N12 gives trigonal NiPt$_{2}$PdGe$_{2}$ in No. 156 (pressure: 4.5 GPa) a density of states N(E) averaged over approximately E$_{F}$ ± 0.2 eV of 0.424 states/eV per atom.
DFT-PBEsol gives rhombohedral AlNiLa$_{2}$O$_{6}$ in No. 148 a cell volume per atom of 10.9 Å³/atom.
r2SCAN+rVV10 predicts that tetragonal Al$_{2}$CoFe in No. 123 (ordering with P4/mmm symmetry, 33% of pairs unlike) (remark: doubtful) has a cell volume per atom of 11.5 Å³/atom.
MACE-MPA-0 (machine-learned potential) predicts that Nb6Cr5Ni in Immm (-3.6% uniaxial strain along [001], other dimensions held) has a strain energy per atom of 19.05 meV/atom and a uniaxial stress (tension positive) of -11.82 GPa.
DFT-PBEsol gives rhombohedral ScNaS$_{2}$ in No. 166 (uniaxially strained by -1.5% along [11-20]) a lowest q = 0 optical phonon frequency ν$_{opt}$ (minus sign if imaginary) of 143.8 cm-1, an average electronic part of the relative permittivity of 6.314 and a long-wavelength refractive index n$_{∞}$ averaged over polarisation directions of 2.513.
DFT-HSE06 gives PbZn3Se2Te2 in Pmm2 a theoretical energy gap of 1.32 eV.
DFT-r2SCAN predicts that rhombohedral Al$_{7}$N$_{5}$As$_{2}$ in No. 160 has a formation enthalpy of -1.05 eV atom⁻¹.
MACE-MPA-0 (machine-learned potential) predicts that cubic Cu$_{3}$SbS$_{4}$ in No. 215 has a cell volume per atom of 19.9 Å³/atom. Experiment gives Cu3SbS4 (I-42m) a volume of 19.49 Å³/atom (diffraction).
DFT-HSE06 gives monoclinic H$_{4}$CrO$_{2}$Cl$_{2}$ in No. 12 (spiral magnetic structure, 120° turn angle) a largest local spin magnetic moment μ$_{spin}$ of 3.698 μ_B and a magnetic energy difference ΔE vs. the FM-start calculation of -7.477 meV per Cr atom.
r2SCAN+SOC gives hexagonal Pb$_{2}$Rh$_{3}$Ba in No. 191 (at the lattice parameters of BaRh$_{3}$Sn$_{2}$) a density of states N(E) averaged over approximately E$_{F}$ ± 0.2 eV of 0.328 states/eV per atom.
MACE-MPA-0 (machine-learned potential) gives rhombohedral CdMgSSe in No. 160 (uniaxial ε_[0001] = +1.5%, ε$_{⊥}$ = 0) a strain energy per atom of 1.460 meV/atom and a uniaxial stress (tension positive) of 1.159 GPa.
DFT-PBEsol gives monoclinic PbHgCu$_{2}$SeTe$_{3}$ in No. 8 a cell volume per atom of 28.9 Å³/atom.